DFT results

Compound & Space group & System & Method & Remark & Result & measured \\
\hline
calcium aluminum oxide CaAl$_2$O$_4$ & Cmcm & - & GGA-PBEsol & - & static relative permittivity 21.1 & - \\
sodium strontium thallium chloride NaSr$_2$TlCl$_6$ & R3 & - & GGA-PBEsol & - & hole effective mass (harmonic mean over directions) 7.489 mₑ & - \\
Cu4Zr2Se5S & Cm & - & AM05 & doubtful: it includes the strain energy of another functional's geometry & formation energy from the elements -0.75 eV per atom & - \\
Y6SbAs3Se2 & C2 & - & r²SCAN & - & volume per atom 25.3 A^3/atom & - \\
sodium lead chloride NaPbCl$_3$ & Pm & - & r²SCAN & - & ⟨d$_{NN}$⟩ (Na site, 5-fold coordination) 2.769 angstrom & - \\
ordered In$_{0.5}$Ga$_{0.5}$P$_{0.5}$As$_{0.5}$ & P3m1 & (10$\bar{1}$0) in-plane biaxial strain of +1.6% & r²SCAN & - & volume per atom 24.8 A^3/atom & - \\
beryllium mercury zinc selenide BeHg$_2$Zn$_2$Se$_5$ & I$\bar{4}$m2 & - & GGA-PBEsol & - & electron effective mass m* 0.05 mₑ & - \\
rubidium tantalum fluoride RbTaF$_6$ & Fm$\bar{3}$m & uniaxially strained by +2% along [111] & r²SCAN & - & volume per atom 26.3 A^3/atom & - \\
iron nickel telluride FeNi$_2$Te$_4$ & C2/m & - & HSE & - & theoretical electronic band gap 0.00 eV & - \\
cubic CsCdCl3 & Pm-3m & - & r²SCAN & - & minimum optical phonon frequency ω$_{min}$ at the Γ point (imaginary modes negative) 53.35 cm-1 & - \\
Y2Ag2Ga & Cmmm & - & MACE-MPA-0 (machine-learned potential) & - & volume per atom 22.8 A^3/atom & - \\
Ge$_3$C & P3m1 & - & HSEsol & - & theoretical electronic band gap 0.00 eV & - \\
intermetallic ZrRuFeSn & F$\bar{4}$3m & - & HSEsol & without LO-TO splitting & highest-frequency Γ mode without LO–TO splitting 249 cm-1 & - \\
tungsten cobalt boride WCo$_2$B$_4$ & Immm & - & optB88-vdW & - & formation energy from the elements -0.31 eV per atom & - \\
SbGa3P4 & P3m1 & - & LDA & without LO-TO splitting & highest-frequency Γ mode without LO–TO splitting 374 cm-1 & - \\
intermetallic ScPtPdIn & F$\bar{4}$3m & - & r²SCAN & - & volume per atom 17.4 A^3/atom & - \\
In3Ga2As2Sb3 & R3m & - & SevenNet-0 (machine-learned potential) & - & minimum optical phonon frequency ω$_{min}$ at the Γ point (imaginary modes negative) 25.86 cm-1 & - \\
MgB$_2$C$_2$ & I4/mcm & - & r²SCAN & - & hole effective mass (harmonic mean over directions) 0.373 mₑ & - \\
Rh2IrCu3 & Amm2 & - & r2SCAN+SOC & - & DOS within ~0.4 eV of E$_F$ 1.034 states/eV per atom & - \\
intermetallic MgHfCu$_2$Ga$_2$ & P$\bar{3}$m1 & - & PET-OMAD-S (machine-learned potential) & - & minimum optical phonon frequency ω$_{min}$ at the Γ point (imaginary modes negative) 64.12 cm-1 & - \\
open-framework Si (Si24) & - & - & PET-OMAD-S (machine-learned potential) & - & volume per atom 21.6 A^3/atom & Si (Fd-3m): volume = 20.02 Å³/atom (300 K, diffraction) \\
Ag3AlIn2Te6 & C2 & - & r²SCAN & - & minimum optical phonon frequency ω$_{min}$ at the Γ point (imaginary modes negative) 31.03 cm-1 & - \\
intermetallic Gd$_2$MnFe$_2$ & Immm & - & LDA+U & - & total magnetic moment per atom 2.66 Bohr magnetons per atom & - \\
MnV2S6 & C2/m & - & MVS & - & DOS within ~0.2 eV of E$_F$ 0.563 states/eV per atom; spin polarization P close to the Fermi level 27.09 %; largest on-site spin moment 3.194 μB & - \\
intermetallic WCo & P4/mmm & - & r2SCAN+rVV10 & - & in-plane ρλ product 7.131 10⁻¹⁶ Ω m²; bulk resistivity × MFP, c direction 9.390 10⁻¹⁶ Ω m² & - \\
ordered Rb$_{0.5}$Na$_{0.5}$LiS & P4mm & - & PET-OMat-S (machine-learned potential) & - & C44 7.32 GPa; Poisson's ratio (Voigt–Reuss–Hill average) 0.268; speed of sound (longitudinal, polycrystalline) 4.192 km/s; S-wave velocity of the polycrystalline material 2.359 km/s; Debye temperature Θ$_D$ from the average sound velocity 277.4 K & - \\
C$_4$BiSbO$_6$ & Cm & - & HSE06+D3 & - & theoretical electronic band gap 3.45 eV & - \\
zinc-blende SiGe & F-43m & at 3 GPa & GFN1-xTB (tight binding) & - & volume per atom 22.3 A^3/atom & - \\
chalcopyrite-type CuPN$_2$ & - & uniaxially strained by +1.6% along [001] & AM05 & - & volume per atom 9.6 A^3/atom & - \\
B2 RhIn & - & (110) in-plane biaxial strain of -1.6% & HSE & - & DOS within ~0.2 eV of E$_F$ 0.421 states/eV per atom; mean Fermi speed 5.234 10⁵ m/s; strain energy 7.617 meV per atom; direction-averaged in-plane stress σ$_{ip}$ (positive for tension) -4.660 GPa & - \\
full-Heusler TiNi$_2$In & - & - & AM05 & - & DOS within ~0.2 eV of E$_F$ 0.880 states/eV per atom; mean Fermi speed 2.857 10⁵ m/s & - \\
HgSnAs2 & I-42d & - & HSE & - & minimum optical phonon frequency ω$_{min}$ at the Γ point (imaginary modes negative) 27.30 cm-1 & - \\